When a neutral monovacancy (VIr) in fcc Ir (27-atom host supercell, chemical potentials taken from the elemental phases) is calculated with GFN1-xTB (tight binding), the ΔE$_f$ is -0.49 eV. In experiments on Ir (Fm-3m), the vacancy formation energy is 1.97 eV. When ordered SnSe$_{0.5}$Te$_{0.5}$ (11$\bar{2}$0) (space group R$\bar{3}$m) (4.3 Å thick film) is calculated with DFT (PBE), the ionisation energy is 4.73 eV. When a neutral S-site vacancy (VS) (next to 2 Nb and 1 Re) in a sheet of NbMoReS$_6$ (27-atom host supercell, chemical potentials taken from the elemental phases) is calculated with DFT (PBE), the ΔE$_f$ is 2.49 eV. When the (11-20) surface of GaAl3N4 (space group P3m1) (6.3 Å film) is calculated with PBE0@PBE, the theoretical bandgap is 4.49 eV. Experimentally, Al0.75Ga0.25N (alloy, wurtzite, P63mc) has a band gap of 5.25 eV (film, 300 K, deep-UV photoluminescence). When a sheet of GeBiSbTe4 (space group R3m) (2 layers) is calculated with HSE06 hybrid DFT, the theoretical smallest valence-to-conduction band gap at the same k-point is 0.914 eV. Experimentally, bulk GeBiSbTe4 (trigonal, R-3m) has a band gap of 0.2 eV. When TaNbCN (100) (space group Pmm2) (7.8 Å thick film) is calculated with DFT-LDA, the WF is 4.23 eV. We ran DFT (PBEsol) on GaScO$_3$ (space group Cm) (remark: doubtful) and found that its ΔE$_f$ is -2.69 eV per atom. We ran DFT-LDA on zinc-blende BP (110) (8.0 Å thick film) and found that its E$_{vac}$ − E$_{CBM}$ is 5.35 eV. We ran DFT (PBEsol) on ordered W$_{0.5}$Mo$_{0.5}$ (100) (space group Cmmm) (9.4 Å thick film) and found that its ⟨d$_{NN}$⟩ is 2.638 Å, its z$_{max}$ − z$_{min}$ of the slab's atomic positions is 7.571 Å and its closest atom–atom distance is 2.604 Å. We ran PET-MAD-S 1.6 (machine-learned potential) on Cd2SSe (space group P4/mmm) and found that its average volume per atom is 21.6 Å³ per atom. We ran DFT (PBEsol) on the (010) surface of Ga2AlAs3 (space group Imm2) (12.1 Å film) and found that its ⟨d$_{NN}$⟩ is 2.448 Å, its z$_{max}$ − z$_{min}$ of the slab's atomic positions is 10.53 Å and its closest atom–atom distance is 2.434 Å. We ran r2SCAN meta-GGA on CoNiSi$_4$ (100) (space group C2/m) (12.3 Å thick film) (remark: doubtful: it includes the strain energy of another functional's geometry) and found that its E$_{surf}$ is 1.51 J m⁻².